## Hg4TeSe3 [P-43m], +3% isotropic strain within the (001) plane
DFT-PBE results
average volume per atom: 33.0 Å³/atom

## Zn3S2Se [P3m1]
MACE-MPA-0 (machine-learned potential) results
average volume per atom: 21.4 Å³/atom

## AgCuIn2 [P3m1]
DFT-PBEsol results
average volume per atom: 19.2 Å³/atom

## CuPt-ordered Ga2PAs [R3m], +2% biaxial strain in the (0001) plane
DFT-PBEsol results
average volume per atom: 22.0 Å³/atom

## Y3CF5 [P-62m]
DFT-PBEsol results
average volume per atom: 14.2 Å³/atom

## Bi3SbTe6 [Pm]
PBE+D3(BJ) results
average volume per atom: 33.2 Å³/atom

## NiAl [Amm2], relaxed from orthorhombic Amm2
EAM (force field) results
average volume per atom: 14.1 Å³/atom
measured: NiAl (Pm-3m): volume = 11.96 Å³/atom (diffraction)

## WMoN2 [P-6m2], +2.4% biaxial strain in the (0001) plane
PET-OMat-S (machine-learned potential) results
average volume per atom: 10.5 Å³/atom

## Sn3Si2GeO12 [P2], at p = 10 GPa
DFT-r2SCAN results
average volume per atom: 11.4 Å³/atom

## MoReS2Se2 [P-6m2], +1% isotropic strain within the (0001) plane
rev-vdW-DF2 results
average volume per atom: 18.9 Å³/atom

## Ge2HfN4 [R3m]
DFT-PBEsol results
average volume per atom: 11.2 Å³/atom

## InGa4As5 [Imm2], +2% isotropic strain within the (001) plane
DFT-PBE results
average volume per atom: 25.4 Å³/atom

## NbZr2O6 [Immm], at p = 4 GPa
DFT-PBEsol results
average volume per atom: 10.4 Å³/atom

## TiWRu2 [P4/mmm]
MACE-MPA-0 (machine-learned potential) results
average volume per atom: 14.5 Å³/atom

## Pt2AgCu3 [Pm]
DFT-PBEsol results
average volume per atom: 13.6 Å³/atom

## Al7GaN4P4 [Pm], at p = 2 GPa
PET-OMat-S (machine-learned potential) results
average volume per atom: 15.0 Å³/atom

## MnCoNi2 [Pmmm], -0.8% isotropic strain within the (001) plane
SevenNet-0 (machine-learned potential) results
remark: not the ground state
average volume per atom: 11.0 Å³/atom

## WMoTe4 [P-6m2], at p = 1 GPa
DFT (LDA) results
average volume per atom: 23.3 Å³/atom

## TaNb3CN3 [R3m]
DFT-PBE results
average volume per atom: 11.0 Å³/atom

## Zr2GeSiO8 [C2]
MACE-MPA-0 (machine-learned potential) results
average volume per atom: 24.8 Å³/atom

## CrCoB8 [C2/m]
PET-OMat-S (machine-learned potential) results
average volume per atom: 7.4 Å³/atom

## CdFeO2 [P4/mmm]
rev-vdW-DF2 results
average volume per atom: 11.7 Å³/atom

## InAlN2 [P3m1], +0.75% isotropic strain within the (0001) plane
DFT (LDA) results
average volume per atom: 12.8 Å³/atom

## TiWPtCu [P4mm]
DFT-PBEsol results
average volume per atom: 14.4 Å³/atom